1. orthorhombic iodine: r2SCAN+D3 total magnetic moment per atom 0.00 μB per atom
2. α-cadmium metaphosphate: r2SCAN+rVV10 modulus of rigidity 31 GPa, E-modulus 80 GPa
3. RbCoBr3 (P63/mmc): r2SCAN meta-GGA formation energy per atom -1.21 eV per atom
4. KPb2 (I4/mcm): DFT (PBE) total magnetic moment per atom 0.00 μB per atom
5. cobalt metavanadate (CoV2O6) (I4/mmm): r2SCAN+U average volume per atom 27.2 Å3/atom; vs measured: CoV2O6 (C2): volume = 11.12 Å³/atom (diffraction)
6. Ag1 Cd2 Ga1 S4 (Pmn21): r2SCAN meta-GGA formation energy per atom -0.72 eV per atom
7. KLi2TaO4 (Ama2): HSE06 hybrid DFT theoretical smallest direct band-gap energy E_g,dir 6.05 eV
8. Zn2FeInO5 (P63/mmc): r2SCAN+U formation energy per atom -1.76 eV per atom
9. Na2 P1 Pd1 (P63/mmc): r2SCAN meta-GGA total magnetic moment per atom 0.00 μB per atom
10. Al1 Fe1 Mn6 Si2 (P21): r2SCAN meta-GGA ρ 6.09 g/cm³, atomization energy per atom 3.91 eV per atom, density of states at the Fermi energy 0.54 per eV per atom
11. FeRhO4 (I41md): r2SCAN+U ρ 6.01 g/cm³, density of states at the Fermi energy 0.256 per eV per atom
12. manganese(II) perrhenate (MnRe2O8) (C2/m): r2SCAN+U+rVV10 exfoliation energy 26.7 meV/Å^2
13. calcium indium sulfide (CaIn2S4) (R-3m): r2SCAN+rVV10 formation energy per atom -1.21 eV per atom
14. Bi1 Br6 Li1 Rb2 (C2/m): r2SCAN+rVV10 total magnetic moment per atom 0.00 μB per atom
15. Co2SiO4 (I-42d): PBEsol, harmonic PBEsol frequency of the lowest zone-center optical mode (imaginary given as negative) 80 cm-1, ω_max(Γ) (PBEsol, no NAC) 867 cm-1, PBEsol-calculated frequency of the lowest-lying cell-doubling phonon (negative for an unstable mode) 60 cm-1, GGA-PBEsol frequency of the leading phonon instability (negative, 0 if absent) 0 cm-1, PBEsol highest phonon frequency ω_max 909 cm-1, average phonon frequency (PBEsol) 402 cm-1; vs measured: Co2SiO4 (Fd-3m): highest zone-centre phonon = 838 cm⁻¹ (Raman)
16. Bi4 Ce3 Pd3 (I-43d): r2SCAN meta-GGA (remark: the magnetic order is undecided) total magnetic moment per atom 0.00 μB per atom